Computed values

InGaSe₂ (R3m, no. 160)
functional: vdW-DF-cx
remark: without LO-TO splitting
maximum zone-center phonon frequency (no LO-TO splitting): 176 1/cm

Mn₂YbSb₂ (P3̄m1, no. 164)
functional: DFT (r2SCAN)
remark: not the ground state; without LO-TO splitting
maximum zone-center phonon frequency (no LO-TO splitting): 182 1/cm

defect stannite Ga₂ZnSe₄
functional: DFT (r2SCAN)
remark: without LO-TO splitting
maximum zone-center phonon frequency (no LO-TO splitting): 272 1/cm
experiment: Ga2ZnSe4 (alloy, I-42m): highest zone-centre phonon = 260.4 cm⁻¹ (room-temperature Raman)

V₄GeTe₈ (F4̄3m, no. 216)
functional: SevenNet-l3i5 (machine-learned potential)
remark: without LO-TO splitting
maximum zone-center phonon frequency (no LO-TO splitting): 245 1/cm

Bi3SbO2S4 (Cm)
functional: DFT (r2SCAN)
remark: without LO-TO splitting
maximum zone-center phonon frequency (no LO-TO splitting): 540 1/cm

ZnHg₃S₂Se₂ (Cmm2, no. 35)
functional: DFT (PBEsol)
remark: without LO-TO splitting
maximum zone-center phonon frequency (no LO-TO splitting): 276 1/cm

InRb₂SbTe₄ (P2/m, no. 10), lattice parameters set to Rb₂YSbTe₄ values
functional: DFT (PBEsol)
remark: without LO-TO splitting
maximum zone-center phonon frequency (no LO-TO splitting): 152 1/cm

Hf2TiNbN4 (P2/m)
functional: MACE-MPA-0 (machine-learned potential)
remark: without LO-TO splitting
maximum zone-center phonon frequency (no LO-TO splitting): 530 1/cm

Ga₂Al₂LuN₅ (R3m, no. 160)
functional: DFT (r2SCAN)
remark: without LO-TO splitting
maximum zone-center phonon frequency (no LO-TO splitting): 793 1/cm

NiCoZrSi₂ (I4̄m2, no. 119), uniaxially strained by +2% along [001]
functional: hybrid DFT (HSE06)
remark: without LO-TO splitting
maximum zone-center phonon frequency (no LO-TO splitting): 470 1/cm

Ag₂PdY₃ (P4/mmm, no. 123), at 1.5 GPa
functional: PET-MAD-S 1.6 (machine-learned potential)
remark: without LO-TO splitting
maximum zone-center phonon frequency (no LO-TO splitting): 163 1/cm

delafossite PdCoO2 (R-3m)
functional: vdW-DF2
remark: without LO-TO splitting
maximum zone-center phonon frequency (no LO-TO splitting): 627 1/cm
experiment: highest zone-centre phonon = 730 cm⁻¹ (delafossite, single crystal)

InTlK₂Cl₈ (I4̄, no. 82), at 1 GPa
functional: DFT (r2SCAN)
remark: without LO-TO splitting
maximum zone-center phonon frequency (no LO-TO splitting): 320 1/cm

TiMnRhGe (F-43m)
functional: DFT (LDA)
remark: without LO-TO splitting
maximum zone-center phonon frequency (no LO-TO splitting): 265 1/cm

Zn₂AuMg (P4/mmm, no. 123)
functional: HISS
remark: without LO-TO splitting
maximum zone-center phonon frequency (no LO-TO splitting): 268 1/cm

sphalerite-type CdSe, biaxially strained by -1% in the (110) plane
functional: DFT (PBEsol)
remark: without LO-TO splitting
maximum zone-center phonon frequency (no LO-TO splitting): 170 1/cm
experiment: unstrained CdSe (zincblende, F-43m): zone-centre TO phonon = 169 cm⁻¹ (300 K)

Lu₄Ba₃O₉ (R3, no. 146), uniaxially strained by +1.5% along [11̄00]
functional: DFT (r2SCAN)
remark: without LO-TO splitting
maximum zone-center phonon frequency (no LO-TO splitting): 679 1/cm

LaBrClI (Pm, no. 6)
functional: SevenNet-l3i5 (machine-learned potential)
remark: without LO-TO splitting
maximum zone-center phonon frequency (no LO-TO splitting): 194 1/cm

CrV₂Ti (P4/mmm, no. 123)
functional: MACE-MPA-0 (machine-learned potential)
remark: without LO-TO splitting
maximum zone-center phonon frequency (no LO-TO splitting): 224 1/cm

BiCa₃BrCl₂ (P4/mmm, no. 123)
functional: DFT (r2SCAN)
remark: without LO-TO splitting
maximum zone-center phonon frequency (no LO-TO splitting): 256 1/cm

PtZr₂S₆ (P3̄m1, no. 164), uniaxially strained by +3% along [11̄00]
functional: rVV10
remark: without LO-TO splitting
maximum zone-center phonon frequency (no LO-TO splitting): 329 1/cm

CdTl4P4S (R3m)
functional: DFT (r2SCAN)
remark: without LO-TO splitting
maximum zone-center phonon frequency (no LO-TO splitting): 307 1/cm

NbTiZr₂Ge₂ (P4̄m2, no. 115)
functional: PET-OMat-S (machine-learned potential)
remark: without LO-TO splitting
maximum zone-center phonon frequency (no LO-TO splitting): 313 1/cm

Co₃Fe₂Mn (P4/mmm, no. 123), biaxially strained by -2.4% in the (110) plane
functional: DFT (r2SCAN)
remark: without LO-TO splitting
maximum zone-center phonon frequency (no LO-TO splitting): 346 1/cm

BSH (P2₁/m, no. 11), lattice parameters set to BSF values
functional: PET-MAD-S 1.6+D3(BJ) (machine-learned potential)
remark: without LO-TO splitting
maximum zone-center phonon frequency (no LO-TO splitting): 2618 1/cm

L10 PtV
functional: DFT (r2SCAN)
remark: without LO-TO splitting
maximum zone-center phonon frequency (no LO-TO splitting): 235 1/cm

PtCuMoW (Pmmm, no. 47)
functional: DFT (PBEsol)
remark: without LO-TO splitting
maximum zone-center phonon frequency (no LO-TO splitting): 223 1/cm

Na₂TeBr₃Cl₃ (Cm, no. 8)
functional: HSE12
remark: without LO-TO splitting
maximum zone-center phonon frequency (no LO-TO splitting): 276 1/cm

Ra2LuBiO6 (C2/m), on the lattice of Ra2LaBiO6
functional: DFT (r2SCAN)
remark: without LO-TO splitting
maximum zone-center phonon frequency (no LO-TO splitting): 570 1/cm

SnCuY (P6₃mc, no. 186), lattice parameters set to YAuSn values
functional: SevenNet-l3i5 (machine-learned potential)
remark: without LO-TO splitting
maximum zone-center phonon frequency (no LO-TO splitting): 144 1/cm

HgW₈ (I4/mmm, no. 139), uniaxially strained by +1.2% along [001]
functional: CHGNet 0.3.0 (machine-learned potential)
remark: without LO-TO splitting
maximum zone-center phonon frequency (no LO-TO splitting): 169 1/cm

beta-WB (Cmcm), +2.4% uniaxial strain along [010], other dimensions held
functional: hybrid DFT (HSE06)
remark: without LO-TO splitting
maximum zone-center phonon frequency (no LO-TO splitting): 663 1/cm